According to PET-OMat-S (machine-learned potential), LiCuIn2TeSe3 (Cm, No. 8) has a heat of formation of -0.6 eV per atom.

At the MACE-MPA-0 (machine-learned potential) level, ZrVNb2N4 (zirconium vanadium niobium nitride) (Pmm2, No. 25) shows a lowest optical-branch frequency at the BZ center (negative for an imaginary mode) of 119.5 cm⁻¹.

At the MACE-MPA-0 (machine-learned potential) level, intermetallic Pd3Ag (Pm-3m, No. 221) shows a heat of formation of 0.0 eV per atom.

At the DFT-r2SCAN level, intermetallic ZrRhAuZn (I-4m2, No. 119) shows an a of 4.075 angstrom, a c lattice constant of 7.859 angstrom, a ρ of 11.62 g/cm^3 and an average nearest-neighbor distance ⟨dNN⟩ of 2.830 angstrom.

At the DFT-PBEsol level, Ga2Al3P5 (gallium aluminum phosphide) (Cm, No. 8) (lattice fixed to that of Ga2Al3As5) shows an average nearest-neighbor distance ⟨dNN⟩ of 2.454 angstrom and a ⟨dNN⟩ (P site, 4-fold coordination) of 2.455 angstrom.

According to GW (G0W0 from HSE06), RbNaMgO2 (rubidium sodium magnesium oxide) (C2/c, No. 15) has a calculated min. direct gap of 5.464 eV.

When unstrained MgGeO3 (R-3) is measured, the highest zone-centre phonon is 722 cm⁻¹ (powder, Raman and infrared spectroscopy). At the DFT-r2SCAN level, ilmenite-type MgGeO3 (uniaxial strain ε = -0.5% along [0001]) (remark: without LO-TO splitting) shows a highest phonon wavenumber at q = 0 (without LO–TO splitting) of 716 cm⁻¹.

At the DFT-HSE06 level, Li3NbO4 (lithium niobium oxide) (I-42m, No. 121) shows an elastic modulus C13 of 51.74 GPa, an elastic modulus C33 of 88.62 GPa, an elastic modulus C44 of 50.60 GPa, a ν_VRH of 0.271, a longitudinal wave speed cL in a polycrystal of 5.836 km s⁻¹ and a shear sound speed (polycrystalline) of 3.271 km s⁻¹.

At the LAK level, tetragonal PdO (uniaxial strain ε = +2% along [001]) shows a strain energy per atom of 2.862 meV atom⁻¹ and a uniaxial normal stress (compression negative) of 3.557 GPa.

According to PBEsol+SOC, intermetallic NbNi2Cu (P4/mmm, No. 123) (lattice fixed to that of NbIr2Cu) has a DOS near EF (about ±0.2 eV) of 1.684 states/eV per atom, a highest spin moment of any atom of 0.448 μ_B and a maximum absolute site-resolved orbital moment m_orb of 0.025 μ_B.

At the DFT-r2SCAN level, Ta3B2 (P4/mbm) shows a DOS near EF (about ±0.2 eV) of 0.238 states/eV per atom.

According to DFT-PBEsol, In3Ge2Bi2 (C2/m, No. 12) has a bulk modulus of 39 GPa.

According to vdW-DF3-opt2, ZnGaAlSeS2Te (P1, No. 1) has a V/N of 24 Å³ per atom.

According to DFT-HSE06, CdGaAsSe (R3m, No. 160) (remark: without LO-TO splitting) has a highest phonon wavenumber at q = 0 (without LO–TO splitting) of 247 cm⁻¹.

At the DFT-PBEsol level, CuAlF6 (copper aluminum fluoride) (R-3, No. 148) shows a heat of formation of -2.4 eV per atom.

At the DFT-r2SCAN level, intermetallic ZrAlGa2 (P4/mmm, No. 123) shows a calculated electronic band gap of 0.0 eV.